Crystal & Space group & Case & Method & Remark & Result & lab value \\
\hline
GaIn3Sb4Se4 & Cm & - & DFT (LDA) & - & energy of formation -0.3 eV per atom & - \\
Ba2La2O2S3 & C2/m & - & MACE-MPA-0 (machine-learned potential) & - & shear modulus (Hill average) 16.48 GPa; Young's modulus (Hill average) 42.24 GPa; Poisson's ratio (Hill average) 0.282; longitudinal speed of sound in a polycrystal 3.359 km/s; transverse speed of sound in a polycrystal 1.851 km/s; elastic Debye temperature 207.0 K & - \\
Br6CsLiSn & P312 & - & rev-vdW-DF2 & - & energy of formation -1.3 eV per atom & - \\
vacancy-ordered double perovskite rubidium hexachloroplatinate & - & - & DFT-PBEsol & without LO-TO splitting & top optical phonon 339 cm⁻¹ & - \\
As4CaK2Rb2Sr3 & Fmm2 & - & optB88-vdW & - & volume 38 Å³ per atom & - \\
Se8Sn3Te & R-3m & +2.25% shear strain between [11-20] and [0001] & r2SCAN+D3(BJ) & - & mean distance to the nearest neighbour 2.722 Å; shortest distance from Sn to its first shell of neighbours 2.713 Å; longest distance from Sn to its first shell of neighbours 2.720 Å & - \\
AuCaGaLa & F-43m & - & DFT-HSE06 & - & elastic constant C44 32.40 GPa; Poisson's ratio (Hill average) 0.311; longitudinal speed of sound in a polycrystal 3.479 km/s; transverse speed of sound in a polycrystal 1.821 km/s; elastic Debye temperature 204.9 K & - \\
ClHSZr & R3m & - & rVV10 & - & volume 17 Å³ per atom & - \\
stannite Cu2CdSnS4 & I-42m & +1.2% uniaxial strain along [100] & PET-MAD-S 1.6 (machine-learned potential) & without LO-TO splitting & top optical phonon 329 cm⁻¹ & - \\
Al2Co6YZr3 & R3m & - & DFT-PBEsol & - & density of states within about 0.4 eV of the Fermi level 1.084 states/eV per atom; shear modulus (Hill average) 66.70 GPa; Young's modulus (Hill average) 175.7 GPa; highest zone-centre vibration of the computed cell 426.7 cm⁻¹; energy of mixing from Zr2Co3Al and Y2Co3Al in the R-3m structure 18.60 meV/atom; Poisson's ratio (Hill average) 0.317 & - \\
Sr4ZrPb3O12 & P-1 & - & DFT-PBEsol & - & hole mass (harmonic mean over directions) 2.319 m_e; shear modulus (Hill average) 61.31 GPa; Young's modulus (Hill average) 158.8 GPa; highest zone-centre vibration of the computed cell 673.3 cm⁻¹; energy of mixing from SrZrO3 and SrPbO3 in the Pnma structure 2.375 meV/atom; Poisson's ratio (Hill average) 0.295 & - \\
Al2Ga4NSb5 & P3m1 & - & DFT-r2SCAN & - & density of states within about 0.4 eV of the Fermi level 0.115 states/eV per atom & - \\
HfTi5W2Zn4 & I4/mmm & - & DFT-HSE06 & - & computed band gap 0.0 eV & - \\
SiS2 & P3221 & - & r2SCAN+D4 & - & volume 21 Å³ per atom & SiS2 (I-42d): volume = 21.34 Å³/atom (diffraction) \\
FPrS & P4/nmm & - & B1WC & - & net moment 0.7 μB per atom & - \\
wurtzite boron phosphide & - & +0.5% biaxial strain in the (10-10) plane & PBEsol+D3(BJ) & - & energy relative to the unstrained cell 0.811 meV/atom; mean in-plane stress, positive in tension 2.228 GPa & - \\
BiLaLi2Se4 & P2/m & - & PET-MAD-S 1.6+D3(BJ) (machine-learned potential) & - & shear modulus (Hill average) 23.53 GPa; Young's modulus (Hill average) 59.52 GPa; Poisson's ratio (Hill average) 0.265; longitudinal speed of sound in a polycrystal 3.564 km/s; transverse speed of sound in a polycrystal 2.016 km/s; elastic Debye temperature 230.5 K & - \\
InNV2 & R-3m & - & SCAN & - & computed band gap 0.0 eV & - \\
SrCu2O3 & Pmmn & - & optB88-vdW & - & density of states within about 0.4 eV of the Fermi level 0.297 states/eV per atom & - \\
GaInSe2 & Cm & - & HSE06+D3(BJ) & - & computed smallest direct gap 1.856 eV & - \\
CsF6GeLi & P312 & -3% biaxial strain in the (0001) plane & HSE06+BSE & - & binding energy of the lowest direct exciton 2.872 eV; energy of the lowest bright exciton 6.559 eV; refractive index at 589 nm with excitons 1.485 & - \\
AlSb4Y3 & R3m & - & DFT-HSE06 & - & computed band gap 1.5 eV & - \\
In3AlTe6 & Cm & - & HSE06+D3(BJ) & - & computed band gap 0.2 eV & - \\
Al5As2P3 & I-4m2 & - & DFT-r2SCAN & - & density 2.924 g/cm³; mean distance to the nearest neighbour 2.396 Å; lattice constant a 3.931 Å; lattice constant c 27.76 Å; mean distance from the Al site to its 4 nearest neighbours 2.407 Å & - \\
Cs2SrI3Cl & Immm & on the lattice of Cs2CaI3Cl & DFT-PBEsol & - & lowest optical phonon at the zone centre (negative if imaginary) -48.04 cm⁻¹; mean electronic relative permittivity 3.186; long-wavelength refractive index (mean over directions) 1.785 & - \\
BeCd2S2Se2Zn & Pm & - & DFT (LDA) & - & hole mass (harmonic mean over directions) 0.330 m_e & - \\
FeIn & P6/mmm & - & DFT-r2SCAN & - & lowest optical phonon at the zone centre (negative if imaginary) 56.11 cm⁻¹ & - \\
TaPd2Al & P4/mmm & +1% biaxial strain in the (001) plane & HISS+SOC & - & density of states within about 0.2 eV of the Fermi level 0.479 states/eV per atom; mean Fermi velocity 6.331 10⁵ m/s; energy relative to the unstrained cell 1.348 meV/atom; mean in-plane stress, positive in tension 2.011 GPa & - \\
CaCu2GaSi & I4mm & - & PET-OMat-S (machine-learned potential) & - & bulk modulus 77 GPa & - \\
AgBa2CuP2 & P-6m2 & - & DFT-PBEsol & - & elastic constant C33 86.59 GPa; elastic constant C44 35.64 GPa; Poisson's ratio (Hill average) 0.265; longitudinal speed of sound in a polycrystal 4.297 km/s; transverse speed of sound in a polycrystal 2.429 km/s; elastic Debye temperature 279.4 K & - \\
In2Lu2S & R-3m & - & DFT-r2SCAN & - & volume 25 Å³ per atom & - \\
NiRu2Al3 & P-3m1 & - & DFT-r2SCAN & - & resistivity times mean free path, ρλ (along c) 15.87 10⁻¹⁶ Ω m² & - \\